Compound & Space group & measured & Functional & Remark & Result \\
\hline
CaCl2 & Fm-3m & - & PBEsol & without LO-TO splitting & highest zone-center phonon 194 cm⁻¹ \\
rock-salt KBr & Fm3̄m & Poisson's ratio = 0.283 (NaCl structure, polycrystal, 298 K, Voigt-Reuss-Hill average of single-crystal constants, from single-crystal elastic constants), longitudinal speed of sound = 3.08 km/s (298 K), transverse speed of sound = 1.7 km/s (at 298 K), Debye temperature = 177 K (calorimetric, low-temperature limit) & PBE & - & Poisson's ratio (Hill average) 0.262; longitudinal speed of sound in a polycrystal 2.993 km/s; transverse speed of sound in a polycrystal 1.700 km/s; elastic Debye temperature 167.8 K \\
Ru₃Hf₂N₅ & I4/mmm & - & PBEsol & - & formation energy -0.49 eV per atom \\
Zn3TeO6 & R3 & Zn3TeO6 (C2/c): volume = 11.32 Å³/atom (293 K, diffraction) & SevenNet-l3i5 (machine-learned potential) & - & volume 11.3 Å³ per atom \\